When Ge5Si (space group Cmc21) is calculated with r2SCAN, the volume is 22.3 Å³ per atom.
We ran r2SCAN on Al2Si2O7 (space group Pnma) and found that its volume is 14.0 Å³ per atom.
When SnMgNa2S4 (space group P2/m) is calculated with r²SCAN+rVV10, the volume is 20.0 Å³ per atom.
When TaSnO3 (space group Fd-3m) is calculated with r2SCAN, the volume is 14.7 Å³ per atom. Experiment gives TaSnO3 (Pm-3m) a volume of 11.68 Å³/atom (diffraction).
When AgBO2 (space group Cc) is calculated with r2SCAN, the volume is 14.3 Å³ per atom.
We ran r2SCAN on La3KB24 (space group Im-3m) and found that its volume is 10.3 Å³ per atom.
When Ruddlesden–Popper SnCs2I2Cl2 is calculated with r²SCAN+rVV10, the volume is 41.5 Å³ per atom.
When PbSb2As2P4O22 (space group R-3) is calculated with r²SCAN+rVV10, the volume is 13.5 Å³ per atom.
We ran r2SCAN on V4C3S2 (space group P-3m1) and found that its volume is 11.8 Å³ per atom.
When RbBa2Pt8 (space group R3m) is calculated with r2SCAN, the volume is 21.7 Å³ per atom.
We ran r2SCAN on TiCl2F2 (space group I41/a) and found that its volume is 22.4 Å³ per atom.
We ran HSE06 on CdF2 (space group P42/mnm) and found that its volume is 15.5 Å³ per atom. In experiments on CdF2 (Fm-3m), the volume is 13.03 Å³/atom (diffraction).
We ran r2SCAN on Th4Os3 (space group I-43d) and found that its volume is 24.8 Å³ per atom.
When LaSb3O14P2 (space group R-3m) is calculated with r²SCAN+rVV10, the volume is 14.3 Å³ per atom.
We ran r2SCAN on NaCa12Sn4SbTe18 (space group Cm) and found that its volume is 32.7 Å³ per atom.
We ran r²SCAN+rVV10 on ordered Sr0.5Ca0.5O2 (space group C2) and found that its volume is 13.7 Å³ per atom.
We ran PBEsol on AcRaS2 (space group R-3m) and found that its volume is 30.4 Å³ per atom.
When Zr2Hf2C2O2N (space group R-3m) is calculated with r2SCAN, the volume is 12.1 Å³ per atom.
We ran r2SCAN on Pt2Pd5Fe2 (space group Cm) and found that its volume is 14.6 Å³ per atom.
We ran r²SCAN+rVV10 on ordered In0.5Al0.5P (space group I-42d) and found that its volume is 22.8 Å³ per atom.
We ran HSE06+D3 on MoPb2O5 (space group Cc) and found that its volume is 14.7 Å³ per atom. Experiment gives MoPb2O5 (C2/m) a volume of 16.98 Å³/atom (diffraction).
We ran r²SCAN+U on FeLiO2 (space group Fd-3m) and found that its volume is 9.1 Å³ per atom.
We ran r2SCAN on Zr10Pd4Lu5N20 (space group C2/m) and found that its volume is 13.9 Å³ per atom.
We ran HSE06 on K12SiTe3F10 (space group R-3m) and found that its volume is 23.5 Å³ per atom.